Calculated properties

Li10Hg2S7 in Fmm2; r2SCAN meta-GGA; volume per atom: 18 Å3/atom
Pb2FeO3Cl in #10; PBE+U; ΔHf: -1.4 eV/atom
cesium thioantimonate(V) in #114; r2SCAN meta-GGA; net magnetization: 0.0 μB/atom
distrontium nitride in #166; r²SCAN+rVV10; volume per atom: 29 Å3/atom
perovskite CaMoO3; r²SCAN+U; highest magnetic moment on any atom: 1.02 μ_B; magnetisation μ0M: 0.00 T; min(E_non-FM) − EFM: -62 meV per magnetic atom
IrPS in #29; r2SCAN meta-GGA; r2SCAN high-frequency relative permittivity: 12.80
Sr2CaMgSi2 in #11; HSE06 hybrid DFT; calculated minimum direct energy gap: 0.42 eV
caesium hexachloroniobate(V) in #216; r²SCAN+rVV10; net magnetization: 0.0 μB/atom
YOCl in R-3m; r2SCAN meta-GGA; mass density: 3.91 g/cm3
Na2Fe2OSe2 in I4/mmm; r2SCAN meta-GGA; ΔHf: -1.0 eV/atom
Cu2ZnGeSe4 in P-42m; HSEsol; volume per atom: 21 Å3/atom; vs experimental value: Cu2ZnGeSe4 (I-42m): volume 21.73 Å³/atom (diffraction)
lithium hexafluororhodate(IV) in #136; DFT (PBE); ΔHf: -2.2 eV/atom
MgZnS2 in #122; HSE06 hybrid DFT; net magnetization: 0.0 μB/atom
CrTiF5 in #15; r²SCAN+U; calculated band gap: 2.0 eV
HfZrI4 in #10; r²SCAN+rVV10; calculated band gap: 0.0 eV
NaY2InSe4 in #13; r²SCAN+rVV10; net magnetization: 0.0 μB/atom